Computed values

With r²SCAN+D3(BJ), we obtain for C6H8O2 in C2/c, monoclinic (at 8 GPa) an atomic volume of 6.7 Å^3/atom. Experimentally, C6H8O2 (C2/c) at ambient pressure has a volume of 9.31 Å³/atom (150 K, diffraction).
With r²SCAN-L, we obtain for USi3 in Pm-3m, cubic an atomic volume of 16.3 Å^3/atom. In the lab, it shows a volume of 16.44 Å³/atom (diffraction).
Calculations on ScCo3B2 in P6/mmm, hexagonal with PET-OMat-S (machine-learned potential) yield an atomic volume of 10.2 Å^3/atom. When ScCo3B2 (P6/mmm) is measured, the volume is 10.27 Å³/atom (diffraction).
With SCAN, we obtain for BaAl4 in I4/mmm (-0.75% biaxial strain in the (001) plane) an atomic volume of 23.2 Å^3/atom.
With SevenNet-0 (machine-learned potential), we obtain for KRbLiHgF6 in P42/mmc, tetragonal an atomic volume of 15.8 Å^3/atom.
Calculations on La4CuAg2Ga in R-3m, rhombohedral with r2SCAN yield an atomic volume of 26.7 Å^3/atom.
Calculations on Ni7Co in R-3m with PBEsol yield an atomic volume of 10.5 Å^3/atom.
With PET-OMat-S (machine-learned potential), we obtain for fct CoPt (uniaxial strain ∥ [001]: +0.5%) an atomic volume of 13.5 Å^3/atom. Experimentally, unstrained CoPt (P4/mmm) has a volume of 13.34 Å³/atom (diffraction).
Calculations on W4Ir2PtAg in Pmm2 with PBEsol yield an atomic volume of 15.0 Å^3/atom.
With PBEsol, we obtain for BaMgAsH in P4/nmm, tetragonal an atomic volume of 22.2 Å^3/atom.
Calculations on Sn6Si3C in I-4m2, tetragonal (at 2 GPa) with r2SCAN yield an atomic volume of 25.4 Å^3/atom.
With PET-OMAD-S (machine-learned potential), we obtain for Zn8S5Se2Te in P3m1, trigonal an atomic volume of 21.0 Å^3/atom.
With PBEsol, we obtain for B1 ZnS an atomic volume of 15.8 Å^3/atom. Experiment gives ZnS (P63mc) a volume of 19.81 Å³/atom (diffraction).
Calculations on Y6WS12 in R-3, rhombohedral with PET-OMAD-S (machine-learned potential) yield an atomic volume of 22.4 Å^3/atom.
Calculations on AsS in Fm-3m, cubic (at 4.5 GPa) with r²SCAN+D3(BJ) yield an atomic volume of 17.6 Å^3/atom. Measurements on AsS (P21/c) at ambient pressure find a volume of 25.13 Å³/atom (293 K, diffraction).
Calculations on PbSnO3 in Fd-3m, cubic (at 6 GPa) with r2SCAN yield an atomic volume of 14.4 Å^3/atom. In the lab, PbSnO3 (Fd-3m) at ambient pressure shows a volume of 15.39 Å³/atom (diffraction).
Calculations on LaIr2GeSi in I4mm, tetragonal with HSE06 yield an atomic volume of 18.0 Å^3/atom.
Calculations on TaW7 in C2/m, monoclinic (uniaxial strain ∥ [100]: +1.6%) with EAM (force field) yield an atomic volume of 16.2 Å^3/atom.
With PET-OMat-S (machine-learned potential), we obtain for CoAuInSb in Pmn21 an atomic volume of 20.2 Å^3/atom.
Calculations on CoRhAs2 in P21/m, monoclinic with PBEsol yield an atomic volume of 14.1 Å^3/atom.
Calculations on HfZr2Zn3 in I4/mmm, tetragonal (I4/mmm-ordered, unlike-pair fraction 56%) with r2SCAN yield an atomic volume of 18.1 Å^3/atom.
Calculations on Nb3Mn in P4/nmm, tetragonal with HSE06 (remark: not the ground state) yield an atomic volume of 17.6 Å^3/atom.
Calculations on rhombohedral UCdO4 (+3% isotropic strain within the (0001) plane) with MACE-MPA-0+D3(BJ) (machine-learned potential) yield an atomic volume of 13.1 Å^3/atom. As measured, unstrained UCdO4 (Cmmm) has a volume of 14.09 Å³/atom (diffraction).
Calculations on Ba2LaRuO6 in R-3, rhombohedral (uniaxial strain ∥ [0001]: +1%) with MACE-MPA-0+D3(BJ) (machine-learned potential) yield an atomic volume of 15.9 Å^3/atom. Measurements on unstrained Ba2LaRuO6 (P-1) find a volume of 15.59 Å³/atom (diffraction).